| compound | symmetry | system | method | remark | result | experimental value |
|---|---|---|---|---|---|---|
| Hf6NiGe2 | P-62m | +1% uniaxial strain along [0001], other dimensions held | PET-OMAD-S (machine-learned potential) | without LO-TO splitting | highest Γ-point phonon frequency 223 cm^-1 | - |
| MgLi2SiTe4 | I-42m | -1% uniaxial strain along [100] | r2SCAN0 | - | computed electronic band gap 3.10 eV | - |
| Al3NbO7 | Cmcm | - | HSE06 hybrid DFT | - | bulk modulus B0 106 GPa | - |
| GaO4V | C2/m | - | r2SCAN meta-GGA | doubtful: two programs disagree under PBEsol | directional harmonic mean hole mass ⟨1/mh*⟩⁻¹ 2.028 m_0 | - |
| Al5Cu | I4/mcm | - | DFT (PBEsol) | - | volume 16.1 Å^3/atom | - |
| Cr2O6Pb | P-31m | - | SOGGA | - | volume 11.9 Å^3/atom | - |
| AuLaPdZn | R3m | lattice fixed to that of LaPdCuZn | r2SCAN meta-GGA | - | min. optical phonon freq. at Γ (imag. as negative) 87.49 cm^-1 | - |
| NiTi | P4/nmm | - | r2SCAN meta-GGA | - | volume 13.4 Å^3/atom | NiTi (P21/m): volume 13.70 Å³/atom (diffraction) |
| CdZn3S3Te | P3m1 | +0.75% uniaxial strain along [1-100] | DD-r2SCANH | - | computed electronic band gap 1.55 eV | - |
| ordered FrBa0.5Sr0.5F3 | Fm-3m | - | DFT (PBEsol) | doubtful | directional harmonic mean hole mass ⟨1/mh*⟩⁻¹ 1.418 m_0 | - |
| Pt3SSe4Te | Cm | - | rVV10 | without LO-TO splitting | highest Γ-point phonon frequency 258 cm^-1 | - |
| NbAsP | P4/nmm | - | r2SCAN meta-GGA | - | c-axis resistivity–mean free path product 22.11 10⁻¹⁶ Ω m² | - |
| AgPt | Pmmn | - | AM05 | - | near-Fermi-level density of states (DOS, window half-width ≈ 0.2 eV) 0.440 states/eV per atom; average electron speed at the Fermi level 6.991 10⁵ m/s | - |
| Al3CuIn2Y3 | P-62m | - | DFT (PBEsol) | - | min. optical phonon freq. at Γ (imag. as negative) 88.72 cm^-1; phonon resistivity ρph perpendicular to c at T = 300 K 31.76 μΩ-cm; c-axis electron-phonon resistivity at 300 K 61.78 μΩ-cm; electron-phonon coupling constant λ 0.330; average distance an electron travels between collisions at 300 K 5.862 nm | - |
| GaHfNiPt | F-43m | - | HSE06 hybrid DFT | - | near-Fermi-level density of states (DOS, window half-width ≈ 0.2 eV) 0.450 states/eV per atom; average electron speed at the Fermi level 5.406 10⁵ m/s | - |
| Ga3RuZn2 | R-3m | - | DFT (PBEsol) | - | ρλ perpendicular to the c-axis 18.66 10⁻¹⁶ Ω m²; c-axis resistivity–mean free path product 20.72 10⁻¹⁶ Ω m²; Voigt-Reuss-Hill Poisson ratio ν_VRH 0.298; polycrystalline P-wave velocity 4.721 km s⁻¹; transverse sound velocity vt of the polycrystalline aggregate 2.531 km s⁻¹; ΘD (elastic) 338.1 K | - |
| K2Na2GeO4 | C2/m | - | r2SCAN meta-GGA | - | volume 14.5 Å^3/atom | - |
| PtS3TeW | P3m1 | - | r2SCAN+rVV10 | - | min. optical phonon freq. at Γ (imag. as negative) 23.83 cm^-1 | - |
| CHf2 | P-31m | - | WC | - | near-Fermi-level density of states (DOS, window half-width ≈ 0.2 eV) 0.854 states/eV per atom | - |
| BeK3P2Rb | R3m | - | r2SCAN0 | - | computed lowest direct band-gap energy E_dir 2.734 eV | - |
| CsRbTe | F-43m | - | HSE06 hybrid DFT | - | E_form -1.12 eV/atom | - |
| MnFe2ZnN | P4/mmm | +2% biaxial strain in the (110) plane | r2SCAN meta-GGA | - | min. optical phonon freq. at Γ (imag. as negative) 135.2 cm^-1 | - |
| O8ScSr2Y3 | Pmn21 | - | r2SCAN+D3(BJ)-ATM | doubtful: it includes the strain energy of another functional's geometry | enthalpy of mixing ΔH_mix from the Pnma end members SrY2O4 and SrSc2O4 8.833 meV/atom | - |
| titanite-type AlCaFO4Si | - | - | DFT (PBEsol) | - | E_form -3.22 eV/atom | formation enthalpy -3.534 eV/atom (298.15 K, thermodynamic retrieval using the calorimetric entropy) |
| TiAl3 | P63/mmc | - | PET-OMat-S (machine-learned potential) | - | max. Γ phonon freq. (computed cell) 347.7 cm^-1 | - |
| ordered SrS0.8Se0.2 | C2/m | - | rMGGAC | - | computed electronic band gap 3.07 eV | - |
| Al4CuPdY2 | Amm2 | - | r2SCAN meta-GGA | - | E_form -0.69 eV/atom | - |
| Zn4HfSn3O12 | P-1 | - | r2SCAN meta-GGA | - | volume 11.1 Å^3/atom | - |
| magnesite (CMgO3) | R-3c | - | DFT (PBEsol) | without LO-TO splitting | highest Γ-point phonon frequency 1449 cm^-1 | highest zone-centre phonon 1446 cm⁻¹ (single crystal, Raman) |
| Cu2TaZn3 | P4/mmm | - | DFT (PBEsol) | - | near-Fermi-level density of states (DOS, window half-width ≈ 0.2 eV) 0.372 states/eV per atom; shear modulus (VRH average) 56.71 GPa; modulus of elasticity (Hill average) 151.2 GPa; elastic constant C11 211.5 GPa; elastic constant C12 116.5 GPa; elastic constant C13 136.7 GPa | - |
| Al3As2BN2 | Cm | - | PET-OMat-S (machine-learned potential) | without LO-TO splitting | highest Γ-point phonon frequency 778 cm^-1 | - |
| AlCu2Ni | I-4m2 | - | DFT (PBEsol) | - | E_form -0.29 eV/atom | - |